{"formula": "Sc2HfAg", "sg": "P4/mmm", "xc": "optB88-vdW", "atomic volume [Å3/atom]": 21.2}
{"formula": "SrMoO4", "sg": "R-3m", "xc": "PBEsol+U", "atomic volume [Å3/atom]": 11.9, "experimental value": "SrMoO4 (I41/a): volume = 14.71 Å³/atom (diffraction)"}
{"formula": "AgCuAu2", "sg": "Pmm2", "xc": "PET-OMAD-S (machine-learned potential)", "atomic volume [Å3/atom]": 15.6}
{"formula": "Ti3Ir2PdGaAl2", "sg": "Amm2", "xc": "r²SCAN", "atomic volume [Å3/atom]": 15.2}
{"formula": "CdPbSe2", "sg": "C2/m", "xc": "PET-OMAD-S (machine-learned potential)", "atomic volume [Å3/atom]": 25.3}
{"formula": "Li2TlCl3", "sg": "Immm", "xc": "GGA-PBEsol", "atomic volume [Å3/atom]": 21.8}
{"formula": "LuScB2O6", "sg": "R-3", "case": "-1% uniaxial strain along [0001]", "xc": "CAM-B3LYP", "atomic volume [Å3/atom]": 10.6}
{"formula": "CuSn2GaO4", "sg": "C2/m", "case": "+1% uniaxial strain along [001]", "xc": "HSE", "atomic volume [Å3/atom]": 14.5}
{"formula": "InAl2GaAsBi3", "sg": "Pm", "xc": "SOGGA", "atomic volume [Å3/atom]": 30.5}
{"formula": "YLuCuO2", "sg": "I4mm", "xc": "HSE", "atomic volume [Å3/atom]": 17.3}
{"formula": "orthorhombic SiS2", "sg": "Ibam", "xc": "HSE06+D3", "atomic volume [Å3/atom]": 26.1, "experimental value": "volume = 24.65 Å³/atom (diffraction)"}
{"formula": "PtCu4", "sg": "I4/m", "xc": "r²SCAN+rVV10", "atomic volume [Å3/atom]": 12.2}
{"formula": "YCuIn5", "sg": "P4/mmm", "xc": "r²SCAN", "atomic volume [Å3/atom]": 23.1}
{"formula": "TaRuIrAl", "sg": "Pmmm", "xc": "r²SCAN", "atomic volume [Å3/atom]": 14.8}
{"formula": "TiCoGe", "sg": "P-62m", "case": "under uniaxial strain of -3.6% in the [11-20] direction", "xc": "GGA-PBEsol", "atomic volume [Å3/atom]": 13.1}
{"formula": "Ga3BP4", "sg": "P-4m2", "xc": "GGA-PBEsol", "atomic volume [Å3/atom]": 17.7}
{"formula": "half-Heusler NbIrGe", "sg": "F-43m", "xc": "PET-MAD-S 1.6 (machine-learned potential)", "atomic volume [Å3/atom]": 18.1, "experimental value": "NbIrGe (Pnma): volume = 15.52 Å³/atom (diffraction)"}
{"formula": "YCu2Al3", "sg": "P6/mmm", "xc": "r²SCAN", "atomic volume [Å3/atom]": 16.4}
{"formula": "IrPt4", "sg": "I4/m", "xc": "LDA", "atomic volume [Å3/atom]": 14.7}
{"formula": "Co2C", "sg": "Pnnm", "case": "-0.75% biaxial strain in the (001) plane", "xc": "LAK", "atomic volume [Å3/atom]": 9.1, "experimental value": "unstrained Co2C (Pnnm): volume = 9.38 Å³/atom (diffraction)"}
{"formula": "Ta2PdSb3", "sg": "P-4m2", "xc": "GGA-PBEsol", "atomic volume [Å3/atom]": 19.9}
{"formula": "PbO2", "sg": "Pnnm", "case": "at 4.5 GPa", "xc": "AM05", "atomic volume [Å3/atom]": 13.7, "experimental value": "PbO2 (P42/mnm) at ambient pressure: volume = 13.88 Å³/atom (diffraction)"}
{"formula": "EuMn2P2", "sg": "P-3m1", "xc": "SOGGA", "atomic volume [Å3/atom]": 16.1}
{"formula": "Rb2TiCl4Br2", "sg": "I4/mmm", "case": "+1.6% biaxial strain in the (001) plane", "xc": "GGA-PBEsol", "atomic volume [Å3/atom]": 29.0}